When a neutral Te vacancy (next to 1 Bi and 2 Sb) in a sheet of BiSbTe3 (20-atom cell) is calculated with LDA, the EA is 4.6 eV.
When a (001)-oriented surface of Si (elemental silicon) (14.9 Å film, hydrogen-capped) is calculated with PBEsol, the EA is 4.0 eV.
We ran PBE0@PBE on a (11-20)-oriented surface of rubidium platinum palladium carbide Rb₄PtPdC₄ (P-3m1, #164) (8.0 Å film) and found that its EA is 1.4 eV.
When a (10-10)-oriented surface of GaN (gallium mononitride) (11.2 Å film) is calculated with PBE0@PBE, the EA is 3.6 eV. When it is measured, the electron affinity is 4.06 eV ((10-10) face, scanning tunnelling spectroscopy in vacuum).